DFT results

Formula  Space group  System  measured  Method  Remark  E_vac − EF [eV]
W₅Cr  C2/m  (100) surface plane, 9.3 Å thick  -  MS-B86bl  -  4.29
FeNiB₂  P2₁/m  (010) surface plane, 9.0 Å thick  -  GGA-PBEsol  -  5.15
CeH₂P₂O₆  -  Ta replacing Ce (Ta_Ce) in a sheet, 1-in-4 replacement  -  PBEsol+SOC  -  4.65
FeRhCoGa  F-43m  (110) surface, 4.1 Å film  -  GGA-PBEsol  -  4.79
La2FeGe4  Amm2  (010) surface, 8.7 Å film  -  GGA-PBEsol  -  3.96
Ca₄Sn₂N  -  film, in (001) orientation,, film thickness ~7 Å, plane indexed on the ordered lattice, Cd replacing the outermost Ca atoms  -  GGA-PBEsol  -  4.45
Rh₅In₆  Immm  (001) surface plane, 13.6 Å thick  -  GGA-PBEsol  -  4.56
Hf₄TiN₅  I4/m  (100) surface plane, 14.1 Å thick  -  GGA-PBEsol  -  2.49
ZrCuGa  Pnma  (100) surface, 12.9 Å film  -  r2SCAN+SOC  -  4.65
Al₂BP₂As  I4̄m2  (100) surface plane, 9.1 Å thick  -  GGA-PBEsol  -  5.00
Pt (platinum)  P6₃/mmc  (101̄1) surface plane, 8.6 Å thick  Pt (fcc, Fm-3m): work function 5.65 eV (298 K)  HSE  -  5.54
CrRh2Co  I4/mmm  (100) surface, 5.6 Å film  -  GGA-PBEsol  doubtful  4.83
Nb₅S₂  I4/mmm  (110) surface plane, 11.8 Å thick  -  SCAN+rVV10  -  4.21
ScCo₄Sb₂  P4₂/mnm  (100) surface plane, 3.6 Å thick  -  GGA-PBEsol  -  4.28
TiRu₂Pt₂Al₃  P4mm  (110) surface plane, 10.9 Å thick  -  GGA-PBEsol  -  4.74
InSb-IV  Cmcm  (110) surface, 13.0 Å film  InSb (F-43m): work function 4.75 eV (single crystal, (110) face, n-type)  HSE  -  4.52
Y2Hf2Ir3  R-3m  (10-11) surface, 7.8 Å film  -  r²SCAN  -  3.23
CdS (cadmium(II) sulfide)  P4₂/mnm  (110) surface plane, 7.5 Å thick  CdS (P63mc): work function 5.01 eV  GGA-PBEsol  -  4.90
orthorhombic iridium monosilicide  -  (010) surface plane, 9.7 Å thick  IrSi (Pnma): work function 5.08 eV (photoemission in UHV)  r²SCAN  -  4.91
Pt₃PdNi₄  P4mm  (110) surface plane, 3.8 Å thick  -  GGA-PBEsol  -  5.45
Nb₂Co₃Al  P6₃/mmc  (101̄0) surface plane, 8.4 Å thick  -  HSE  -  4.29
Au₂Ag₃  -  film, in (0001) orientation,, approximately 12 Å thick, {111} in cubic notation, with palladium replacing the outermost silver  -  GGA-PBEsol  doubtful  5.34
W₃Mo₂Ge₂Si₈  C2/m  (001) surface plane, 11.4 Å thick  -  GGA-PBEsol  -  4.32
Sc₂Ir₆B  Fm3̄m  (111) surface plane, 13.8 Å thick  -  DFT-LDA  -  5.02
Ti₃MoC₃  Cmcm  (001) surface plane, 6.4 Å thick  -  GGA-PBEsol  -  4.14
NbMnIrAl  F4̄3m  (110) surface plane, 4.3 Å thick  -  HISS  doubtful  4.43
Mg₈La  I4/mmm  (110) surface plane, 20.3 Å thick  -  optB88-vdW  -  3.45
Fe3AlGe  -  (10-11) film, about 8 Å thick (on the ordered crystal's own axes), with In for the outermost Al  -  HSE  doubtful  4.58
HfTa₅Mo₆  Immm  (001) surface plane, 13.6 Å thick  -  HSE  -  4.81
TiCu₃O₄  Cm  (010) surface plane, 7.3 Å thick  -  GGA-PBEsol  -  5.61
Zr₄SnC₂Se  P6̄m2  (112̄0) surface plane, 6.8 Å thick  -  r²SCAN  -  3.27
Pd₃CuZn  Cmcm  (110) surface plane, 7.9 Å thick  -  GGA-PBEsol  -  4.80